First-principles data

PBE run on BaPb2Bi2 intermetallic [P-3m1, trigonal] finished: elastic constant C44 = 10.27 GPa, Poisson's ratio (Hill average) = 0.412, longitudinal speed of sound in a polycrystal = 1.933 km/s, transverse speed of sound in a polycrystal = 0.748 km/s, elastic Debye temperature = 72.77 K
PET-OMAD-S (machine-learned potential) run on ScGaAl2N4 [P-42m] finished: elastic constant C44 = 99.87 GPa
PBE run on gold finished: elastic constant C44 = 27.23 GPa, Poisson's ratio (Hill average) = 0.436, longitudinal speed of sound in a polycrystal = 3.015 km/s, transverse speed of sound in a polycrystal = 1.018 km/s, elastic Debye temperature = 131.8 K; vs observed: C44 42 GPa (fcc, 298 K), Poisson's ratio 0.44 (fcc), longitudinal speed of sound 3.24 km/s (approximate), transverse speed of sound 1.225 km/s (cubic, 0 K), Debye temperature 164 K (calorimetric)
LDA run on niobium phosphide [I4_1md, tetragonal] finished: elastic constant C44 = 99.77 GPa, Poisson's ratio (Hill average) = 0.274, longitudinal speed of sound in a polycrystal = 7.347 km/s, transverse speed of sound in a polycrystal = 4.101 km/s, elastic Debye temperature = 546.6 K; vs observed: C44 109 GPa (tetragonal non-centrosymmetric, single crystal, 77 K, ultrasound pulse-echo)
PET-MAD-S 1.6 (machine-learned potential) run on ZrSiC2 [P3m1, trigonal] finished: elastic constant C44 = 49.47 GPa, Poisson's ratio (Hill average) = 0.291
MACE-MPA-0 (machine-learned potential) run on Sc2GaAlO6 (scandium gallium aluminum oxide) [P-6m2, hexagonal] finished: elastic constant C44 = 117.2 GPa, Poisson's ratio (Hill average) = 0.284, longitudinal speed of sound in a polycrystal = 8.311 km/s, transverse speed of sound in a polycrystal = 4.564 km/s, elastic Debye temperature = 681.3 K
GFN1-xTB (tight binding) run on Al5P3As2 [R3m, rhombohedral] finished: elastic constant C44 = 28.66 GPa, Poisson's ratio (Hill average) = 0.289, Vickers hardness (empirical estimate) = 5.080 GPa, longitudinal speed of sound in a polycrystal = 6.235 km/s, transverse speed of sound in a polycrystal = 3.395 km/s, elastic Debye temperature = 405.6 K
PET-OMAD-S (machine-learned potential) run on KSrI3 [P4/mbm] finished: elastic constant C44 = 3.34 GPa, Poisson's ratio (Hill average) = 0.394
PBE run on Ga2PN [P-4m2, tetragonal] finished: elastic constant C44 = 81.60 GPa
MACE-MPA-0 (machine-learned potential) run on AuIn3 intermetallic [P4/mmm, tetragonal] (remark: doubtful: it relaxed to a cell whose proportions differ from the given one's by over 8%) finished: elastic constant C44 = 3.75 GPa, Poisson's ratio (Hill average) = 0.443, longitudinal speed of sound in a polycrystal = 2.244 km/s, transverse speed of sound in a polycrystal = 0.717 km/s, elastic Debye temperature = 83.57 K
PBE run on hexagonal-diamond Ge [P63/mmc], started as lonsdaleite (remark: doubtful) finished: elastic constant C44 = 34.75 GPa, Poisson's ratio (Hill average) = 0.209, Vickers hardness (empirical estimate) = 6.482 GPa, longitudinal speed of sound in a polycrystal = 4.833 km/s, transverse speed of sound in a polycrystal = 2.931 km/s, elastic Debye temperature = 333.7 K; vs observed: Ge (Fd-3m): Poisson's ratio 0.278 (close to -s12/s11, cube-axis value), longitudinal speed of sound 5.18 km/s (293 K); Ge (cubic, Fd-3m): transverse speed of sound 3.2 km/s; Ge (diamond, Fd-3m): Knoop hardness 800 kgf/mm² (298 K), Debye temperature 360 K (mean value)
CHGNet 0.3.0 (machine-learned potential) run on TeMoO6 [P4/mmm] finished: elastic constant C44 = 49.31 GPa, Poisson's ratio (Hill average) = 0.264, longitudinal speed of sound in a polycrystal = 7.946 km/s, transverse speed of sound in a polycrystal = 4.498 km/s, elastic Debye temperature = 614.9 K
PET-OMat-S (machine-learned potential) run on LaInNi2O6 [R3] finished: elastic constant C44 = 52.55 GPa, Poisson's ratio (Hill average) = 0.309, longitudinal speed of sound in a polycrystal = 5.300 km/s, transverse speed of sound in a polycrystal = 2.788 km/s, elastic Debye temperature = 411.1 K
PBEsol run on tungsten finished: elastic constant C44 = 149.9 GPa; vs observed: C44 161 GPa (cubic, single crystal, 298 K, adiabatic)
PET-OMat-S (machine-learned potential) run on Ir2Pd2GeSi [P3m1] finished: elastic constant C44 = 72.12 GPa
MACE-MPA-0 (machine-learned potential) run on TaNbN2 [P3m1] finished: elastic constant C44 = 42.00 GPa